Calculated properties

With r2SCAN+rVV10, we obtain for In3Al2P5 (R3m) a calculated VBM–CBM gap of 1.64 eV. As measured, In3Al2P5 (alloy, P63mc) has a band gap of 2.23 eV (nanostructure, 300 K, photoluminescence).
With SevenNet-0+D3(BJ) (machine-learned potential), we obtain for 3R-MoSSe (#160) ((0001) biaxial strain, ε = +2%) a ΔE vs. the undeformed cell of 9.804 meV/atom and a mean in-plane normal stress in the tension-positive convention of 4.218 GPa.
Calculations on Ga₃B₂As₄Sb (#160) with PET-OMAD-S (machine-learned potential) yield an average volume per atom of 19.8 Å³ per atom.
With LDA, we obtain for TiVS₄ (#164) (biaxially strained by -2.4% in the (0001) plane, cell otherwise fixed) a magnetic moment per atom of 0.03 μB/atom.
Calculations on Sr₂SnTiO₆ (#225) (uniaxially strained by +1.2% along [110]) with PBEsol yield a ΔE vs. the undeformed cell of 1.266 meV/atom and a uniaxial stress (tension positive) of 2.904 GPa.
Calculations on Ru3NiSi3 (Pnma) with PBE yield an average volume per atom of 12.4 Å³ per atom.
With rSCAN, we obtain for GeTeO4 (Cmmm) a hole effective mass m_h* harmonically averaged over directions of 0.565 mₑ.
Calculations on Y2Ga2AlN5 (R3m) with SevenNet-0 (machine-learned potential) yield an average volume per atom of 11.5 Å³ per atom.
Calculations on Na₄NiTeO₆ (#2) with PBE+U yield a max. atomic spin moment m_s of 1.770 μB.
With LDA, we obtain for TaSi3C2Ge2 (P3m1) a calculated VBM–CBM gap of 0.00 eV.
Calculations on Na₂ZnHfO₄ (#12) with PBEsol yield a softest optical mode frequency at q = 0 (negative if unstable) of 102.9 cm-1.
Calculations on ordered Ba₀.₅Sr₀.₅MnO₃ (#194) ((0001) biaxial strain, ε = +3%) with CHGNet 0.3.0 (machine-learned potential) (remark: not the ground state) yield a ΔE vs. the undeformed cell of 11.99 meV/atom and a mean in-plane normal stress in the tension-positive convention of 4.896 GPa.
Calculations on rhombohedral Ba₂BiTaO₆ ((0001) biaxial strain, ε = -2%) with vdW-DF2 yield a hole effective mass m_h* harmonically averaged over directions of 0.463 mₑ, a ΔE vs. the undeformed cell of 9.057 meV/atom and a mean in-plane normal stress in the tension-positive convention of -4.225 GPa.
Calculations on VSe2 (P-3m1) (+2.25% biaxial strain in the (0001) plane, other dimensions held) with PBE+D3(BJ) yield a DOS within ~0.4 eV of E_F of 0.651 states/eV per atom, a max. atomic spin moment m_s of 0.633 μB, a ΔE vs. the undeformed cell of 7.855 meV/atom and a mean in-plane normal stress in the tension-positive convention of 2.999 GPa.
Calculations on InBN₂ (#155) (at a pressure of 12 GPa) with TPSS yield a DOS within ~0.4 eV of E_F of 0.112 states/eV per atom.
Calculations on ScBiSe₂Te (#160) with PBE+D3(BJ) yield a compression modulus of 41 GPa.
Calculations on AlB₅N₅P (#156) (at a pressure of 6 GPa) with GFN1-xTB (tight binding) (remark: doubtful: it relaxed to a cell whose proportions differ from the given one's by over 8%) yield an average volume per atom of 9.0 Å³ per atom.
Calculations on SnSi₂ (#225) with LDA (remark: doubtful: it includes the strain energy of another functional's geometry) yield a formation enthalpy of 0.72 eV/atom.
Calculations on trigermanium tetranitride (Ge₃N₄) (#220) with PBE0@PBE yield a calculated minimum direct band gap of 4.094 eV.
With PBE, we obtain for RuPdNi₂Ge₄ (#6) ((100) biaxial strain, ε = +2.25%) a longest Ru–X distance (X = first-shell neighbor) of 2.588 angstrom and an ε_⊥ (normal to the (100) plane) of -2.422 %.
Calculations on MgZn3SSe3 (Pm) (+1% biaxial strain in the (001) plane) with MACE-MPA-0 (machine-learned potential) yield an average volume per atom of 23.8 Å³ per atom.
With PBEsol, we obtain for ordered Cs₀.₅Rb₀.₅BiF₄ (#10) ((010) biaxial strain, ε = +1%) (remark: doubtful) an effective mass of electrons of 1.21 mₑ.
Calculations on WC-type molybdenum mononitride ((0001) biaxial strain, ε = +2.4%) with vdW-DF-cx yield an average volume per atom of 10.3 Å³ per atom. When unstrained MoN (P63mc) is measured, the volume is 10.01 Å³/atom (diffraction).
With PET-MAD-S 1.6 (machine-learned potential), we obtain for CdZnTe2 (P-4m2) (+1.6% uniaxial strain along [001]) an average volume per atom of 31.8 Å³ per atom.